Lu₂S₂Te (space group Immm), on the lattice of Sc2S2Te; GGA-PBEsol; calculated band-gap energy 0.60 eV
MgTe (space group Fm-3m); SOGGA11-X; calculated band-gap energy 2.55 eV [lab value: MgTe (F-43m): band gap 3.5 eV (quoted in the Experimental column of Table 1)]
InGa₂N₃ (space group Imm2); DD-PBE0; calculated band-gap energy 1.64 eV
Li₂ScYSe₄ (space group P2/m); GGA-PBEsol; hole conductivity effective mass (directional harmonic mean) 0.537 m_0; G_Hill 30.47 GPa; polycrystalline Young's modulus (Hill) 75.38 GPa; Poisson's ratio (Hill) 0.237; longitudinal wave speed c_L in a polycrystal 4.398 km s⁻¹